Calculated properties

| Compound | Space group | Case | Method | Remark | V/N [Å3/atom] | experiment |
|---|---|---|---|---|---|---|
| Al3 As2 Sb1 | No. 156 | - | r²SCAN+D3(BJ) | - | 24.6 | - |
| Ag2 In2 Se1 Te3 | No. 38 | - | DFT (PBEsol) | - | 31.7 | - |
| Co2AlGa | Fm-3m | - | DFT-LDA | - | 11.1 | - |
| SrHfO3 (strontium hafnium oxide) | No. 74 | -0.5% uniaxial deformation along [100] | AM05 | - | 13.5 | - |
| rock-salt LiCl | Fm-3m | -2% biaxial strain in the (001) plane | PET-MAD-S 1.6 (machine-learned potential) | - | 16.3 | unstrained LiCl (Fm-3m): volume = 17.00 Å³/atom (diffraction) |
| B1 hafnium(III) nitride | - | - | DFT (PBE) | - | 11.7 | volume = 11.53 Å³/atom (diffraction) |
| La1 Na1 O6 Ti1 Zr1 | No. 10 | - | DFT (PBE) | - | 12.9 | - |
| Ag1 Al1 Cu1 Pt1 | No. 47 | 9 GPa | EAM (force field) | doubtful: it relaxed to a cell whose proportions differ from the given one's by over 8% | 13.8 | - |
| B2 TiZn | No. 221 | - | DFT (PBEsol) | - | 14.9 | - |
| C2 In1 Mg1 Mn6 | No. 225 | AFM stacking of FM (111) layers | MS2 | doubtful: the cell isn't fully relaxed | 11.9 | - |
| As1 Na6 P1 Se8 | No. 81 | +1.5% (001) biaxial strain | DFT (PBE) | - | 25.9 | - |
| RuCoSi4 | R-3m | - | PET-OMat-S (machine-learned potential) | - | 14.0 | - |
| tetragonal lead(II) titanate | No. 99 | - | DFT (PBEsol) | - | 12.6 | volume = 12.62 Å³/atom (298 K, diffraction) |
| YMn6Sn6 (Y166) | No. 191 | - | CHGNet 0.3.0 (machine-learned potential) | - | 17.9 | - |
| NiB | Cmcm | -1.5% uniaxial strain along [001] | PET-MAD-S 1.6 (machine-learned potential) | - | 7.8 | unstrained NiB (Cmcm): volume = 8.02 Å³/atom (diffraction) |
| SiC (carborundum) | No. 187 | - | DFT (PBE) | - | 9.3 | SiC (R3m): volume = 10.36 Å³/atom (diffraction) |